Simulation summary

Mo2CSi (space group P-6m2) | r2SCAN meta-GGA | intrinsic resistivity at 300 K: 23.1 uOhm cm
zinc-blende gallium monoarsenide | DFT-LDA | cell volume per atom: 22.3 Å³/atom [expt.: volume 22.59 Å³/atom (diffraction)]